* Ni4Be4P in P63/mmc: r2SCAN meta-GGA cell volume per atom 9.5 A^3/atom
* LiCuO2 in C2/m: r2SCANh enthalpy of formation -1.23 eV atom⁻¹
* YOI in P4/nmm: r2SCAN+D4 mass density 5.36 g cm⁻³, formation energy with respect to competing phases -113 meV atom⁻¹
* VNi2Be3 in P6/mmm: r2SCAN meta-GGA enthalpy of formation -0.27 eV atom⁻¹
* LiGaSiO4 in Fdd2: r2SCAN meta-GGA total magnetic moment per atom 0.00 Bohr magnetons per atom
* V3OF5 in Pmn21, transition: Curie: r2SCAN fit to orders spin-wave bandwidth (total-energy mapping method) 234 meV, spin-wave stiffness D from energy mapping 12 meV Å²
* Ca2FeN2 in Ibam: r2SCAN meta-GGA calculated smallest valence-to-conduction band separation at the same k-point 0.57 eV
* Ag3CuS2 in C2/m: r2SCANh total magnetic moment per atom 0.00 Bohr magnetons per atom
* LaRhIn in P-62m: r2SCAN meta-GGA enthalpy of formation -0.81 eV atom⁻¹
* Tl2YAuTe3 in P-1: r2SCAN+rVV10 incompressibility 34 GPa
* La3AlO in Pm-3m: GGA-PBEsol mass density 6.22 g cm⁻³, total density of states (TDOS) at E_F 0.56 per eV per atom
* α-BaZn2As2: GGA-PBE cell volume per atom 23.7 A^3/atom [lab value: volume 23.19 Å³/atom (diffraction)]